Calculated properties

At the DFT-HSE06 level, orthorhombic BeZn₄SeTe₄ in Imm2 ((001) biaxial strain, ε = -1.5%) shows a calculated Eg^dir of 2.344 eV. According to DFT-r2SCAN, CaMg2Bi2 in P-3m1 has a calculated Eg^dir of 1.132 eV. At the DD-RSH-CAM+SOC level, monoclinic Sr₄CdHgAs₄ in Cm ((001) biaxial strain, ε = +0.5%) shows a calculated Eg^dir of 0.874 eV. At the DFT-HSE06 level, tetragonal YOF in P4/nmm shows a calculated Eg^dir of 6.880 eV. Measurements on YOF (R-3m) find a band gap of 7.2 eV (powder). At the DFT-HSE06 level, tetragonal ScAl₄N₅ in I4/m shows a calculated Eg^dir of 4.396 eV. Experimentally, Al0.8Sc0.2N (alloy, P63mc) has a band gap of 5.0 eV (film, absorption edge from spectroscopic ellipsometry). At the DFT-HSE06 level, orthorhombic MgZn₃Se₃Te in Amm2 ((001) biaxial strain, ε = -1.5%) shows a calculated Eg^dir of 2.134 eV. According to DFT-HSE06, tetragonal Cd₃Hg₂Se₅ in I-4m2 (-2% uniaxial deformation along [100]) has a calculated Eg^dir of 0.654 eV, an energy relative to the unstrained structure of 1.733 meV per atom and a tension-positive uniaxial stress of -0.946 GPa. According to DFT-r2SCAN, trigonal In₂GaAl₃As₆ in P3m1 has a calculated Eg^dir of 0.729 eV. At the DFT-HSE06 level, orthorhombic Ag₂POF₅ in Imm2 shows a calculated Eg^dir of 3.775 eV. At the B1WC level, orthorhombic B₂NP in Pmn2₁ shows a calculated Eg^dir of 1.661 eV. According to DFT-r2SCAN, Sc2SeTe2 in R-3m (+1.5% shear strain between [1-100] and [11-20]) has a calculated Eg^dir of 1.214 eV. At the WC level, rhombohedral potassium niobate (+4.5% [11-20]/[1-100] shear strain) shows a calculated Eg^dir of 2.941 eV. At the SOGGA11-X level, trigonal Li₆OTe₂ in P-3m1 shows a calculated Eg^dir of 3.883 eV. According to DFT-PBEsol, rhombohedral tricalcium silicate in R3m ((10-10) biaxial strain, ε = -2.4%) has a calculated Eg^dir of 3.217 eV. According to DFT-HSE06, tetragonal gallium(III) selenide in I4₁md (+2.4% (001) biaxial strain, out-of-plane dimension fixed) has a calculated Eg^dir of 2.646 eV. Experimentally, unstrained Ga2Se3 (α, sphalerite, F-43m) has a smallest direct gap of 2.1 eV. According to DFT (LDA), BeZnSe2 in R3m (+3% uniaxial strain along [0001]) has a calculated Eg^dir of 1.811 eV. According to GW (G₀W₀@HSE06), triclinic Ag₄S₃O₃ in P1 (remark: doubtful) has a calculated Eg^dir of 1.031 eV. At the DFT (LDA) level, monoclinic Ga₂AlP₂Sb in Cm shows a calculated Eg^dir of 0.858 eV. At the HLE16 level, tetragonal germanium disulfide in I-42d shows a calculated Eg^dir of 3.113 eV. According to DFT-HSE06, rhombohedral HgCd₄STe₄ in R3m ((0001) biaxial strain, ε = -0.8%) has a calculated Eg^dir of 0.691 eV, an energy relative to the unstrained structure of 1.023 meV per atom and a mean in-plane stress (negative in compression) of -0.619 GPa. According to DFT-r2SCAN, rhombohedral Cd₄Zn₃S₅Te₂ in R3m ((0001) biaxial strain, ε = -0.5%) (remark: doubtful: the gap is so narrow that the bands may be crossed or inverted) has a calculated Eg^dir of 0.016 eV. At the DD-r2SCANH level, monoclinic SbNO in Cc (+1% (001) biaxial strain, out-of-plane dimension fixed) shows a calculated Eg^dir of 4.098 eV. According to rSCAN, monoclinic ScBrI₂ in Cm has a calculated Eg^dir of 2.824 eV. At the DFT-r2SCAN level, Ga2B6N5P3 in P3m1 (on the lattice of Al2B6N5P3) shows a calculated Eg^dir of 0.628 eV. According to DFT-PBEsol, tetragonal LiZn₂ScSe₄ in I-42m has a calculated Eg^dir of 2.165 eV. At the HSE06+D3(BJ) level, 1T-hafnium diselenide in P-3m1 ((0001) biaxial strain, ε = +0.75%) shows a calculated Eg^dir of 2.212 eV. As measured, unstrained HfSe2 (1T, P-3m1) has a smallest direct gap of 2.02 eV (reflectivity). At the GW (G₀W₀@PBEsol) level, Ba2GaO3Cl in P4/nmm (on the lattice of Ba2ScO3Cl) shows a calculated Eg^dir of 3.130 eV. According to PBEsol+SOC, orthorhombic SnPbSeTe in Pmn2₁ has a calculated Eg^dir of 0.391 eV. At the DFT-HSE06 level, rhombohedral magnesium cyanamide in R-3m ((0001) biaxial strain, ε = +1.5%) shows a calculated Eg^dir of 5.773 eV, an energy relative to the unstrained structure of 2.437 meV per atom and a mean in-plane stress (negative in compression) of 2.572 GPa. According to MVS, tetragonal LiLa₂AuO₂Te₂ in P-4m2 (fixed LiLa₂AuO₂Se₂ cell) has a calculated Eg^dir of 2.107 eV. At the DFT-HSE06 level, monoclinic YAlPAs in Cc shows a calculated Eg^dir of 0.429 eV and a hole effective mass mh* harmonically averaged over directions of 0.241 m₀. According to DFT-HSE06, triclinic MgIn₂SeS₃ in P1 (+2.4% uniaxial deformation along [100]) has a calculated Eg^dir of 2.740 eV.